Hf7Si8V (space group Pmmm)
functional: r²SCAN
density: 9.354 g/cm³
mean distance to the nearest neighbour: 2.667 Å
lattice constant a: 3.795 Å
lattice constant b: 7.557 Å
lattice constant c: 9.439 Å
mean distance from the V site to its 12 nearest neighbours: 2.841 Å

Cs2SiF6 (caesium hexafluorosilicate) (space group Fm-3m)
functional: GGA-PBE
density: 3.605 g/cm³
mean distance to the nearest neighbour: 2.063 Å
lattice constant a: 9.092 Å
mean distance from the Cs site to its 12 nearest neighbours: 3.261 Å
measured: a = 8.89 Å (K2PtCl6 type (J1_1))

HfS5SeSn2 (space group P3m1)
functional: r²SCAN+D3(BJ)
density: 5.199 g/cm³
mean distance to the nearest neighbour: 2.575 Å
lattice constant a: 3.672 Å
lattice constant c: 17.92 Å
mean distance from the Hf site to its 6 nearest neighbours: 2.546 Å

K5NaSe3 (space group P-62m)
functional: GGA-PBEsol
density: 2.376 g/cm³
mean distance to the nearest neighbour: 3.052 Å
lattice constant a: 8.861 Å
lattice constant c: 4.680 Å
mean distance from the Na site to its 3 nearest neighbours: 2.718 Å

BiLi2NbO6 (space group R3)
functional: GGA-PBE
density: 5.558 g/cm³
mean distance to the nearest neighbour: 2.031 Å
lattice constant a: 5.404 Å
lattice constant c: 14.59 Å
mean distance from the Bi site to its 6 nearest neighbours: 2.157 Å

IrSb3 (space group Im-3)
functional: r²SCAN
density: 9.127 g/cm³
mean distance to the nearest neighbour: 2.636 Å
lattice constant a: 9.327 Å
mean distance from the Sb site to its 4 nearest neighbours: 2.781 Å
measured: density = 9.35 g/cm³ (skutterudite), a = 9.251 Å (skutterudite)

Ge5Si4Zr (space group Imm2)
functional: GGA-PBEsol
density: 4.144 g/cm³
mean distance to the nearest neighbour: 2.421 Å
lattice constant a: 3.925 Å
lattice constant b: 3.943 Å
lattice constant c: 29.34 Å
mean distance from the Zr site to its 4 nearest neighbours: 2.649 Å

LiFeAs (space group P4/nmm), spins alternating (100) planes
functional: GGA-PBE
density: 5.224 g/cm³
mean distance to the nearest neighbour: 2.459 Å

SnO2 (space group C2221)
functional: r²SCAN
density: 3.663 g/cm³
mean distance to the nearest neighbour: 1.928 Å
lattice constant a: 5.714 Å
lattice constant b: 9.830 Å
mean distance from the Sn site to its 4 nearest neighbours: 1.935 Å
measured: SnO2 (tetragonal, P42/mnm): density = 6.85 g/cm³ (298 K)

C2CrMnO6 (space group R-3)
functional: GGA-PBE
density: 3.694 g/cm³
mean distance to the nearest neighbour: 1.478 Å
lattice constant a: 4.756 Å
lattice constant c: 15.63 Å
mean distance from the Cr site to its 6 nearest neighbours: 2.139 Å

ordered Cd0.5Zn0.5S (space group P3m1)
functional: GGA-PBEsol
density: 4.588 g/cm³
mean distance to the nearest neighbour: 2.372 Å
lattice constant a: 3.935 Å
lattice constant c: 6.528 Å
shortest distance from Cd to another atom: 2.484 Å

NbO5W (space group I4mm)
functional: r²SCAN
density: 4.604 g/cm³
mean distance to the nearest neighbour: 1.874 Å
lattice constant a: 5.249 Å
lattice constant c: 9.340 Å
mean distance from the Nb site to its 5 nearest neighbours: 1.934 Å

SnO (space group Fm-3m)
functional: GGA-PBE
density: 6.674 g/cm³
mean distance to the nearest neighbour: 2.559 Å
lattice constant a: 5.118 Å
mean distance from the Sn site to its 6 nearest neighbours: 2.559 Å
measured: SnO (tetragonal, P4/nmm): density = 6.39 g/cm³

Ba6KSc (space group P-6m2)
functional: GGA-PBE
density: 3.344 g/cm³
mean distance to the nearest neighbour: 4.226 Å
lattice constant a: 8.606 Å
lattice constant c: 7.030 Å
mean distance from the K site to its 12 nearest neighbours: 4.309 Å

ScAlO3 (scandium aluminate) (space group Cm)
functional: r²SCAN
density: 3.692 g/cm³
mean distance to the nearest neighbour: 1.887 Å
lattice constant a: 11.75 Å
lattice constant b: 3.032 Å
lattice constant c: 6.336 Å
β of the conventional cell: 107.0 °
measured: ScAlO3 (perovskite, Pnma): density = 4.28 g/cm³

I2MoP2W (space group P-6m2)
functional: PBE+D3(BJ)
density: 8.272 g/cm³
mean distance to the nearest neighbour: 2.616 Å
lattice constant a: 3.361 Å
lattice constant c: 12.22 Å
mean distance from the I site to its 3 nearest neighbours: 2.791 Å

cubic NaTaO3 (space group Pm-3m)
functional: GGA-PBE
density: 6.634 g/cm³
mean distance to the nearest neighbour: 2.155 Å
lattice constant a: 3.980 Å
mean distance from the Na site to its 12 nearest neighbours: 2.814 Å
measured: a = 3.929 Å (cubic perovskite); NaTaO3 (perovskite type, Pnma): density = 7.119 g/cm³ (X-ray cell volume)

ZrSiTe (zirconium silicon telluride) (space group P4/nmm)
functional: GGA-PBE
density: 5.978 g/cm³
mean distance to the nearest neighbour: 2.792 Å
lattice constant a: 3.691 Å
mean distance from the Te site to its 5 nearest neighbours: 3.094 Å
measured: density = 6.309 g/cm³ (tetragonal, X-ray density from lattice parameters), a = 3.697, c = 9.508 Å (295 K, diffraction)

AsGe2SbSe5 (space group P3m1)
functional: rev-vdW-DF2
density: 5.686 g/cm³
mean distance to the nearest neighbour: 2.770 Å
lattice constant a: 3.954 Å
lattice constant c: 15.89 Å
mean distance from the Se site to its first shell of neighbours: 2.821 Å

In3LiMn6Sb3 (space group P-6m2)
functional: GGA-PBEsol
density: 7.955 g/cm³
mean distance to the nearest neighbour: 2.644 Å
lattice constant a: 5.384 Å
lattice constant c: 8.700 Å
mean distance from the Mn site to its 10 nearest neighbours: 2.690 Å

Cd2GeMgO4 (space group P3m1)
functional: GGA-PBE
density: 5.271 g/cm³
mean distance to the nearest neighbour: 2.054 Å
lattice constant a: 3.599 Å
lattice constant c: 10.84 Å
mean distance from the Ge site to its 4 nearest neighbours: 2.043 Å

RuIrAg2Al5 (space group Pmm2)
functional: GGA-PBEsol
density: 6.614 g/cm³
mean distance to the nearest neighbour: 2.525 Å
lattice constant a: 4.207 Å
lattice constant b: 4.291 Å
lattice constant c: 8.955 Å
mean distance from the Ag site to its first shell of neighbours: 2.681 Å

MgS (magnesium sulphide) (space group P63mc)
functional: r²SCAN
density: 2.063 g/cm³
mean distance to the nearest neighbour: 2.450 Å
lattice constant a: 4.015 Å
lattice constant c: 13.00 Å
mean distance from the Mg site to its 4 nearest neighbours: 2.452 Å
measured: MgS (cubic, Fm-3m): density = 2.68 g/cm³ (theoretical density)

ordered Ge0.5Si0.5O2 (space group Cmmm)
functional: GGA-PBEsol
density: 5.286 g/cm³
mean distance to the nearest neighbour: 1.809 Å
lattice constant a: 6.063 Å
lattice constant b: 6.130 Å
lattice constant c: 2.785 Å
mean distance from the Ge site to its 6 nearest neighbours: 1.881 Å

minrecordite (C2CaO6Zn)
functional: GGA-PBEsol
density: 3.505 g/cm³
mean distance to the nearest neighbour: 1.481 Å
lattice constant a: 4.821 Å
lattice constant c: 15.92 Å
mean distance from the Zn site to its 6 nearest neighbours: 2.100 Å
measured: density = 3.44 g/cm³ (minrecordite), a = 4.818, c = 16.029 Å (minrecordite)

ordered PdGe0.5Si0.5 (space group Pmc21)
functional: GGA-PBE
density: 8.222 g/cm³
mean distance to the nearest neighbour: 2.480 Å
lattice constant a: 3.544 Å
lattice constant b: 6.267 Å
lattice constant c: 5.702 Å
mean distance from the Pd site to its 10 nearest neighbours: 2.724 Å

LiNbO3 (LN) (space group C2/m)
functional: GGA-PBEsol
density: 4.127 g/cm³
mean distance to the nearest neighbour: 1.969 Å
lattice constant a: 5.021 Å
lattice constant b: 9.617 Å
lattice constant c: 5.037 Å
β of the conventional cell: 102.0 °
measured: LiNbO3 (ilmenite, R3c): density = 4.628 g/cm³ (single crystal)

LaGaO3 (lanthanum gallate) (space group I4/mcm)
functional: GGA-PBE
density: 7.047 g/cm³
mean distance to the nearest neighbour: 2.092 Å
lattice constant a: 5.527 Å
lattice constant c: 7.919 Å
mean distance from the Ga site to its 6 nearest neighbours: 1.995 Å
measured: LaGaO3 (perovskite, Pnma): density = 7.208 g/cm³ (from unit-cell volume)

hcp chromium metal (space group P63/mmc)
functional: GGA-PBE
density: 7.247 g/cm³
mean distance to the nearest neighbour: 2.485 Å
lattice constant a: 2.485 Å
lattice constant c: 4.456 Å
shortest distance from Cr to another atom: 2.485 Å
measured: Cr (Im-3m): density = 7.19 g/cm³ (wrought metal)

Sb4SeS (space group P-3m1)
functional: rev-vdW-DF2
density: 6.003 g/cm³
mean distance to the nearest neighbour: 2.865 Å
lattice constant a: 4.120 Å
lattice constant c: 22.51 Å
mean distance from the Sb site to its 6 nearest neighbours: 3.036 Å

AlAs3Ga2 (space group P3m1)
functional: GGA-PBE
density: 4.574 g/cm³
mean distance to the nearest neighbour: 2.484 Å
lattice constant a: 4.062 Å
lattice constant c: 9.940 Å
mean distance from the Ga site to its 4 nearest neighbours: 2.489 Å

CrB-type manganese monoboride
functional: GGA-PBE
density: 6.566 g/cm³
mean distance to the nearest neighbour: 1.987 Å
lattice constant a: 2.962 Å
lattice constant b: 7.595 Å
lattice constant c: 2.957 Å
mean distance from the Mn site to its 7 nearest neighbours: 2.175 Å
measured: a = 3.01, b = 7.639, c = 2.942 Å (single crystal, single-crystal X-ray diffraction, on the paper's own axes); MnB (orthorhombic, Pnma): density = 6.45 g/cm³